{"compound": "gray arsenic", "system": "+4.5% uniaxial strain along [11-20]", "method": "r2SCAN+rVV10", "V/N [Å³ per atom]": 22.1, "observed": "unstrained As (R-3m): volume 21.30 Å³/atom (4 K, diffraction)"}
{"compound": "zinc-blende manganese telluride", "system": "-0.75% biaxial strain in the (111) plane", "method": "MACE-MPA-0 (machine-learned potential)", "V/N [Å³ per atom]": 32.8, "observed": "unstrained MnTe (P63/mmc): volume 25.70 Å³/atom (300 K, diffraction)"}
{"compound": "Co4CuAl3", "space_group": "R-3m, No. 166", "method": "DFT-PBEsol", "V/N [Å³ per atom]": 11.1}
{"compound": "FeSi-type chromium monogermanide", "system": "-2% biaxial strain in the (001) plane", "method": "DFT-PBEsol", "V/N [Å³ per atom]": 12.7}
{"compound": "U2W", "space_group": "I4/mmm, No. 139", "method": "DFT-PBEsol", "V/N [Å³ per atom]": 18.5}
{"compound": "BaGa2B2Se7", "space_group": "R32, No. 155", "method": "TM", "V/N [Å³ per atom]": 32.3}
{"compound": "La2GdAg", "space_group": "I4/mmm, No. 139", "method": "PET-OMat-S (machine-learned potential)", "V/N [Å³ per atom]": 31.1}
{"compound": "Co3Ni2", "space_group": "P4/mmm, No. 123", "method": "EAM (force field)", "V/N [Å³ per atom]": 11.1}
{"compound": "silver gallium sulfide (AgGaS2)", "space_group": "P3m1, No. 156", "system": "-3% uniaxial strain along [11-20]", "method": "PET-OMat-S (machine-learned potential)", "V/N [Å³ per atom]": 20.2, "observed": "unstrained AgGaS2 (I-42d): volume 21.30 Å³/atom (diffraction)"}
{"compound": "Al4CN2O", "space_group": "I-42m, No. 121", "method": "DFT-HSE06", "V/N [Å³ per atom]": 10.8}
{"compound": "Na2Cu3O4", "space_group": "Immm, No. 71", "method": "DFT-r2SCAN", "V/N [Å³ per atom]": 11.0}
{"compound": "AlB2-type TaB2", "space_group": "P6/mmm", "system": "+3.6% uniaxial strain along [11-20]", "method": "DFT-r2SCAN", "V/N [Å³ per atom]": 9.3, "observed": "unstrained TaB2 (P6/mmm): volume 8.90 Å³/atom (diffraction)"}
{"compound": "BaPt2Sb2", "space_group": "I4/mmm", "method": "DFT-PBEsol", "V/N [Å³ per atom]": 24.6}
{"compound": "LaGe", "space_group": "Cmcm", "method": "DFT-PBEsol", "V/N [Å³ per atom]": 25.8, "observed": "volume 26.46 Å³/atom (diffraction)"}
{"compound": "scheelite-type ScVO4", "space_group": "I41/a", "method": "DFT-r2SCAN", "V/N [Å³ per atom]": 10.5, "observed": "ScVO4 (I41/amd): volume 11.72 Å³/atom (diffraction)"}
{"compound": "Co21NiPt2", "space_group": "Immm, No. 71", "method": "SevenNet-0 (machine-learned potential)", "V/N [Å³ per atom]": 11.3}
{"compound": "RbKSrCr2O8", "space_group": "R3m, No. 160", "system": "+3% biaxial strain in the (0001) plane", "method": "DFT-PBEsol", "V/N [Å³ per atom]": 15.9}
{"compound": "VCrB2", "space_group": "C2/m, No. 12", "method": "SevenNet-0 (machine-learned potential)", "V/N [Å³ per atom]": 8.7}
{"compound": "Pt2Tl3", "space_group": "P-3m1, No. 164", "method": "PET-OMat-S (machine-learned potential)", "V/N [Å³ per atom]": 23.0}
{"compound": "ordered In0.75Al0.25P0.75As0.25", "space_group": "Cm, No. 8", "system": "+2.4% biaxial strain in the (010) plane", "method": "DFT-PBEsol", "V/N [Å³ per atom]": 25.4}
{"compound": "Cs2TlBiCl6", "space_group": "Fm-3m, No. 225", "method": "DFT-r2SCAN", "V/N [Å³ per atom]": 37.2}
{"compound": "ordered ZnSe0.125Te0.875", "space_group": "Pmm2, No. 25", "method": "DFT-HSE06", "V/N [Å³ per atom]": 28.2}
{"compound": "MgZn6Te7", "space_group": "R3m, No. 160", "system": "+2.25% biaxial strain in the (11-20) plane", "method": "DFT-r2SCAN", "V/N [Å³ per atom]": 30.1}
{"compound": "Ag2Al2S3Te", "space_group": "C2", "method": "PET-OMat-S (machine-learned potential)", "V/N [Å³ per atom]": 23.8}